First-principles data

Compound; Symmetry; Case; Functional; Remark; Result; experimental value
calcium stannate; C2/m, monoclinic; -; DFT-r2SCAN; -; formation energy per atom -2.4 eV per atom; -
Ca3Al2O6; R-3; carriers: electrons; HSE06 with spin-orbit coupling where it matters, at 300 K; -; conduction-band DOS effective mass from HSE06 0.45 m_e; -
Nb₆Si₅; Ibam, orthorhombic; face: (0 0 1), rich: Si; DFT-r2SCAN; -; "minimum surface energy among (001) terminations at the Si-rich end of the chemical potential range 1.47 J m-2; Φ of the (001) surface (lowest-energy termination, Si-rich limit) 4.29 eV"; -
In₂Y₄O; I4/mmm, tetragonal; -; DFT-r2SCAN; -; "crystal density 5.66 g/cc; signed distance to the hull of all other phases (positive above) 49 meV atom⁻¹; energy of cohesion 4.74 eV per atom; density of states at the Fermi level 0.17 per eV per atom"; -
AlCdCuTe₃; Cm, monoclinic; -; r2SCAN+rVV10; -; "crystal density 5.52 g/cc; signed distance to the hull of all other phases (positive above) 16 meV atom⁻¹; energy of cohesion 3.21 eV per atom"; -
Ag2CdSiTe2Se2; C2; -; DFT-HSE06; -; theoretical minimum vertical gap between the valence and conduction bands 1.32 eV; -
Sr3Ga2N4; Pnna; -; evGW0 from r2SCAN; -; smallest direct gap from eigenvalue self-consistent GW0 3.14 eV; -
MnP-type platinum silicide(210); -; -; DFT-r2SCAN; -; specific surface energy 1.3 J m-2; -
ZnCu₂GeTe₂S₂; C2, monoclinic; -; DFT-HSE06; -; "theoretical minimum vertical gap between the valence and conduction bands 1.10 eV; theoretical Eg (with SOC) 0.97 eV; crystal density 5.27 g/cc; signed distance to the hull of all other phases (positive above) 66 meV atom⁻¹"; -
InBi₇K₁₆Cl₄₀; Cm, monoclinic; -; HSEsol; -; magnetization M 0.0 μ_B/atom; -
Y₂OS₂; P2₁/c, monoclinic; -; r2SCAN+D4; -; magnetization M 0.0 μ_B/atom; -
V₃CaO₆; P4₂/nmc, tetragonal; -; r2SCAN, from the Fermi surface; -; mean intraband plasma frequency 1.36 eV; -
WIn₆O₁₂; R3̄, rhombohedral; -; DFT-r2SCAN; -; "rigidity modulus 70 GPa; tensile modulus 184 GPa"; -
Ba2Zr5O9; P4/mmm; -; DFT-r2SCAN; -; "crystal density 6.14 g/cc; signed distance to the hull of all other phases (positive above) 114 meV atom⁻¹; energy of cohesion 6.85 eV per atom; density of states at the Fermi level 0.22 per eV per atom"; -
orthorhombic praseodymium chromite; -; -; DFT-HSE06; 4f levels left out; theoretical band-gap energy 4.4 eV; band gap = 3.2 eV (powder, diffuse reflectance)
khibinskite (ZrK₂Si₂O₇); -; -; DFT-r2SCAN; -; magnetization M 0.0 μ_B/atom; -
In₂Ag₂TeS₃; C2, monoclinic; -; an optimally tuned hybrid with spin-orbit coupling; -; theoretical band-gap energy 1.6 eV; -
Sc₂AsSe; P6₃/mmc, hexagonal; -; DFT-PBEsol; -; mean atomic volume 20 Å³ per atom; -
Al₅C₃N; P6₃/mmc, hexagonal; -; a fit to the RPA's screening (on r2SCAN's bands); -; range-separation parameter 1.33 Å⁻¹; -
CuZrSiAs; P4/nmm, tetragonal; -; DFT-r2SCAN; -; mean atomic volume 16 Å³ per atom; -
beta-zirconium nitride chloride; -; -; r2SCAN+rVV10; -; "crystal density 4.50 g/cc; signed distance to the hull of all other phases (positive above) -194 meV atom⁻¹; energy of cohesion 6.22 eV per atom"; -
Mg3Te2Se; Cc; interstitial Al; the study of a defect (r2SCAN+rVV10, against HSE06's band edges); -; "defect formation energy at mid-gap under the most favorable growth conditions 2.30 eV; ΔEf of the interstitial (EF at mid-gap, μ of the pure element) 2.30 eV"; -
MnSrSbF; P4/nmm, tetragonal; -; DFT-r2SCAN; -; formation energy per atom -2.1 eV per atom; -
Na₂SnS₂O₈; R3̄m, rhombohedral; -; DFT-r2SCAN; -; formation energy per atom -1.7 eV per atom; -